At the PBE level, ordered CsSnCl$_{1.5}$Br$_{1.5}$ (Pmmm) shows a calculated VBM–CBM gap of 0.61 eV. Measurements on CsSnCl1.5Br1.5 (alloy, Pm-3m) find a band gap of 2.26 eV (diffuse reflectance).
At the PBE level, GaSb (F$\bar{4}$3m) (on the lattice of InSb) shows a ⟨d$_{NN}$⟩ of 2.876 Å and an avg. NN distance at the Ga site (4 neighbors) of 2.876 Å.
At the PBE level, NbVN$_{2}$ (Pmm2) shows a formation enthalpy of -1.08 eV/atom.
According to MACE-MPA-0 (machine-learned potential), PbGe$_{7}$ (Pmm2) has a bulk modulus K of 60 GPa.
At the r2SCAN level, Hf$_{2}$N$_{2}$O (P$\bar{1}$) shows a density of 10.70 g/cm³, a ⟨d$_{NN}$⟩ of 2.053 Å, an a of 5.445 Å, a cell parameter along the b axis of 5.780 Å and a unit-cell edge length c of 7.942 Å.
At the optB88-vdW level, Ti$_{4}$CN (I$\bar{4}$m2) (-0.5% biaxial strain in the (001) plane) shows a mean density of states in a window of roughly ±0.2 eV centred on E$_{F}$ of 0.529 states/eV per atom.
According to PBE+D3(BJ), MoSTe (R3m) has an a of 3.324 Å, a unit-cell edge length c of 18.94 Å, a density of 7.027 g/cm³ and a ⟨d$_{NN}$⟩ of 2.515 Å.
According to PBE, Fe$_{3}$Co (Pmm2) (on the lattice of Ru3Co) has a net magnetization of 2.40 μ_B/atom. In experiments on unstrained Fe0.75Co0.25 (alloy, Im-3m), the saturation moment per atom is 2.45 μB (magnetization).
According to rev-vdW-DF2, stannite Cu2ZnGeS4 has a formation enthalpy of -0.55 eV/atom.
At the PBEsol level, CSi$_{7}$ (Amm2) shows a mean density of states in a window of roughly ±0.2 eV centred on E$_{F}$ of 0.111 states/eV per atom.
At the r2SCAN level, Cd3ZnS3Se (Imm2) shows a calculated VBM–CBM gap of 1.50 eV.
According to r2SCAN, NiAs-type CrTe (+2% uniaxial strain along [11-20], other dimensions held) has a mean density of states in a window of roughly ±0.2 eV centred on E$_{F}$ of 0.365 states/eV per atom, an average electron speed at the Fermi level of 4.158 10⁵ m/s, a spin polarisation near the Fermi level of 99.98 %, a highest spin magnetic moment among all atomic sites of 3.867 μ_B, a ΔE vs. the undeformed cell of 2.533 meV per atom and a uniaxial stress (+ tensile, − compressive) of 1.685 GPa. In experiments on unstrained CrTe (NiAs type, P63/mmc), the ordered moment is 2.45 μB (for Cr).